Formula & Symmetry & experimental value & Theory & Remark & Magnetic moment per atom [μ_B/atom] \\
\hline
L21 Co$_{2}$TiGa & - & saturation moment per atom 0.2 μB (L2_1) & DFT (PBE) & - & 0.3 \\
Ba$_{4}$Ru$_{3}$O$_{10}$ & Cmce & - & hybrid DFT (HSE06) & in its own antiferromagnetic order & 0.0 \\
EuCdGeSe$_{4}$ & Ama2 & - & HSEsol & in its own antiferromagnetic order & 0.0 \\
C14 ScOs$_{2}$ & - & - & LAK & - & 0.1 \\
Mo2N & I41/amd & - & SCAN & - & 0.0 \\
magnetite (Fe3O4) & Fd-3m & saturation moment per atom 0.586 μB (magnetite, 0 K) & optB86b-vdW & - & 0.6 \\
CeCu2Si2 & I4/mmm & - & BLYP & in its own antiferromagnetic order & 0.0 \\
SrFe2As2 & I4/mmm & - & HSE06+D3 & in its own antiferromagnetic order & 0.0 \\
spinel FeCr$_{2}$S$_{4}$ & - & saturation moment per atom 0.214 μB (spinel) & optB88-vdW & - & 0.3 \\
Th$_{2}$S$_{3}$ & Pnma & - & r2SCANh & - & 0.0 \\
Heusler Co$_{2}$MnSi & - & saturation moment per atom 1.268 μB (L2_1 full Heusler, 4 K, neutron diffraction) & BEEF-vdW & - & 1.2 \\
Mn2Al3Si3O11(OH)3 & P21/m & - & MS2 & in its own antiferromagnetic order & 0.0 \\
Mn$_{3}$O$_{4}$ & I4$_{1}$/amd & saturation moment per atom 0.264 μB (body-centred tetragonal, 0 K) & r2SCAN+rVV10 & in its own antiferromagnetic order & 0.0 \\
rock salt MnS & - & - & SCAN & in its own antiferromagnetic order & 0.0 \\
lacunar spinel AlV$_{4}$S$_{8}$ & F$\bar{4}$3m & - & r2SCAN+D3 & - & 0.4 \\
CsGdCdSe$_{3}$ & Cmcm & - & vdW-DF3-opt2 & in its own antiferromagnetic order & 0.0 \\
C15 GdAl$_{2}$ & - & saturation moment per atom 2.37 μB (printed per Gd atom) & DFT (r2SCAN) & - & 2.5 \\
Cs2AgF4 & Cmce & saturation moment per atom 0.1286 μB (saturation magnetization) & DFT (LDA) & - & 0.0 \\
beta-Nb$_{3}$Br$_{8}$ & - & - & DFT (PBEsol) & - & 0.0 \\
Fe$_{2}$MnGa & Fm$\bar{3}$m & - & DFT (r2SCAN) & in its own antiferromagnetic order & 0.0 \\
TiAu$_{2}$ & I4/mmm & - & r2SCAN+rVV10 & in its own antiferromagnetic order & 0.0 \\
MnP-type IrSi & Pnma & - & r2SCAN+rVV10 & - & 0.0 \\
Ce$_{3}$Ga$_{3}$Ge$_{2}$O$_{10}$S$_{3}$ & P$\bar{6}$2c & - & vdW-DF3-opt2 & - & 0.1 \\
Co$_{3}$CeB$_{2}$ & P6/mmm & - & B3LYP & - & 0.0 \\